DFT-PBEsol gives a neutral phosphorus monovacancy (site 6 of 6) in monoclinic In3GaAl2P6 (space group Pm, #6) (24-atom supercell) (remark: doubtful) a largest atomic spin magnetic moment of 0.028 μ_B.
r2SCAN+rVV10 gives CrF5 (space group Pbcm) a largest atomic spin magnetic moment of 0.880 μ_B.
vdW-DF gives CsRb2CrF6 (space group Fm-3m) a largest atomic spin magnetic moment of 2.728 μ_B.
DFT-r2SCAN predicts that Ba3Fe3Si2TaO14 (space group P321) (remark: not the ground state) has a largest atomic spin magnetic moment of 3.874 μ_B.
DFT-r2SCAN predicts that Re substituting for Y in Y2BiO2 (space group I4/mmm) (1 in 10) (remark: doubtful) has a largest atomic spin magnetic moment of 0.735 μ_B.
DFT-PBEsol predicts that Ba8Te4PS15 (space group Cm) has a largest atomic spin magnetic moment of 0.291 μ_B.
DFT-HSE06 gives a neutral chlorine monovacancy in monoclinic NaSnF2Cl (space group P21/m, #11) (30-atom supercell) (remark: doubtful) a largest atomic spin magnetic moment of 0.106 μ_B.
DFT-PBEsol predicts that a tetragonal TiAu2Cu(110) slab (space group P4/mmm, #123) (4.2 Å slab) (remark: doubtful) has a largest atomic spin magnetic moment of 0.753 μ_B.
DFT-r2SCAN predicts that monoclinic MnVSe3 (space group Pm, #6) has a largest atomic spin magnetic moment of 3.798 μ_B.
DFT-r2SCAN predicts that a tetragonal FeBiO4(110) slab (space group I41md, #109) (9.7 Å slab) has a largest atomic spin magnetic moment of 2.868 μ_B.
vdW-DF-cx predicts that rhombohedral VMo2CrO6 (space group R3, #146) (remark: doubtful) has a largest atomic spin magnetic moment of 0.006 μ_B.
DFT-HSE06 predicts that As substituting for Se in Ca2SeTe (space group P4/mmm) (10% As) (remark: doubtful: differences from other cells or methods may come from unequal k-meshes, smearings or other settings) has a largest atomic spin magnetic moment of 0.301 μ_B.
r2SCAN+rVV10 predicts that a rhombohedral Ir3Co4(11-20) slab (space group R-3m, #166) (6.6 Å slab) has a largest atomic spin magnetic moment of 2.174 μ_B.
DFT-PBEsol gives a tetragonal Cs4RuO4(100) slab (space group I4/m, #87) (4.3 Å slab) (remark: not the ground state) a largest atomic spin magnetic moment of 1.015 μ_B.
DFT-r2SCAN predicts that tetragonal YbMnSb2 (space group P4/nmm, #129) (remark: 4f levels left out) has a largest atomic spin magnetic moment of 4.043 μ_B. Experimentally, YbMnSb2 (orthorhombic Pnma) has an ordered moment of 3.17 μB (single crystal, for Mn, single-crystal neutron diffraction).
HISS gives trigonal CsMnBiCl6 (space group P312, #149) a largest atomic spin magnetic moment of 4.667 μ_B.
DFT-PBEsol predicts that trigonal TiMn2O6 (space group P-31m, #162) (remark: not the ground state) has a largest atomic spin magnetic moment of 2.446 μ_B.
sX-LDA predicts that CuAl2O4 (space group Fd-3m) has a largest atomic spin magnetic moment of 0.792 μ_B.
DFT-r2SCAN gives trigonal LaRuSbO6 (space group P312, #149) a largest atomic spin magnetic moment of 1.307 μ_B.
MS0 gives a substitutional bismuth impurity at the silver site in 3R-AgInO2 (sublattice concentration 1/7) (remark: doubtful: differences from other cells or methods may come from unequal k-meshes, smearings or other settings) a largest atomic spin magnetic moment of 0.501 μ_B.
DFT-PBEsol predicts that tetragonal GdVO4 (space group I41/a, #88) has a largest atomic spin magnetic moment of 6.886 μ_B.
r2SCAN+D3(BJ) predicts that NdOBr (space group P4/nmm) (remark: doubtful: the cells may be in different spin or electronic states, so their differences needn't come from the stated change) has a largest atomic spin magnetic moment of 2.727 μ_B.
DFT-PBEsol predicts that monoclinic TiVO4 (space group P21/m, #11) has a largest atomic spin magnetic moment of 0.708 μ_B.
DFT-HSE06 gives a neutral iridium monovacancy (site 1 of 3) in rhombohedral K3Ir2O6 (space group R-3, #148) (44-atom supercell) (remark: doubtful: differences from other cells or methods may come from unequal k-meshes, smearings or other settings) a largest atomic spin magnetic moment of 1.146 μ_B.